aluminum oxide (R3m), +1.6% uniaxial strain along [0001] / rigid-ion Morse (force field) / mean atomic volume 8.9 Å³ per atom [experiment: unstrained Al2O3 (R-3c): volume = 8.48 Å³/atom (diffraction)]
wolframite-type scandium tantalate / GGA-PBE / mean atomic volume 12.0 Å³ per atom
tantala (Cmmm), +2% biaxial strain in the (100) plane / PET-MAD-S 1.6 (machine-learned potential) / mean atomic volume 14.2 Å³ per atom [experiment: unstrained Ta2O5 (Pmmm): volume = 12.73 Å³/atom (diffraction)]
ZnY₆Ag (P6̄m2) / PBE+SOC / mean atomic volume 27.4 Å³ per atom
Co₄InTl (P6̄m2), at 2 GPa / DFT-LDA / mean atomic volume 13.1 Å³ per atom
VSSe (P6₃mc) / PBE+D3(BJ) / mean atomic volume 17.8 Å³ per atom
TaNbN₂ (P6̄m2) / GGA-PBEsol / mean atomic volume 10.6 Å³ per atom
Na₆VO₅ (Cmcm) / PBE+U / mean atomic volume 13.0 Å³ per atom
FeNiO₂ (C2/m), -0.75% uniaxial strain along [010] / GGA-PBEsol / mean atomic volume 9.1 Å³ per atom
PbTiO₂Te (P4/mmm) / r²SCAN / mean atomic volume 18.5 Å³ per atom
ZnIn6SiN8 (P3m1) / GFN1-xTB (tight binding) / mean atomic volume 16.3 Å³ per atom
In₃GaAs₄ (P4̄3m) / MACE-MPA-0 (machine-learned potential) / mean atomic volume 28.2 Å³ per atom
InGa3TeSe3 (P3m1), +0.75% biaxial strain in the (0001) plane / PBE+D3(BJ) / mean atomic volume 27.4 Å³ per atom
HfPdTe₂S₂ (P2/m) / GGA-PBEsol / mean atomic volume 22.3 Å³ per atom
GaAl₃N₄ (Pm) / MACE-MPA-0 (machine-learned potential) / mean atomic volume 10.9 Å³ per atom
GeBi₃SbTe₇ (P3m1), -3% biaxial strain in the (0001) plane / rev-vdW-DF2 / mean atomic volume 32.0 Å³ per atom
LaRu₃Si₂ (P6/mmm) / CHGNet 0.3.0 (machine-learned potential) / mean atomic volume 16.9 Å³ per atom [experiment: LaRu3Si2 (P63/m): volume = 16.55 Å³/atom (diffraction)]
zinc oxide (P4₂/mnm), +1% biaxial strain in the (001) plane / GGA-PBE / mean atomic volume 13.1 Å³ per atom [experiment: unstrained ZnO (P63mc): volume = 11.90 Å³/atom (293 K, diffraction)]
titanium disulfide (Pa3̄) / PET-OMAD-S (machine-learned potential) / mean atomic volume 17.4 Å³ per atom [experiment: TiS2 (C2/m): volume = 39.12 Å³/atom (diffraction)]
LiC (Immm) / GGA-PBE / mean atomic volume 11.8 Å³ per atom [experiment: volume = 11.99 Å³/atom (diffraction)]
Sr₂PbTiO₆ (Amm2) / DFT-LDA / mean atomic volume 13.6 Å³ per atom
Pb₂NCl (R3̄m) / DFT-LDA / mean atomic volume 21.5 Å³ per atom
Ge₃Se₂Te (Immm) / PET-OMAD-S (machine-learned potential) / mean atomic volume 22.9 Å³ per atom
Ni2AuIn3 (Cmmm) / PET-OMat-S (machine-learned potential) / mean atomic volume 19.3 Å³ per atom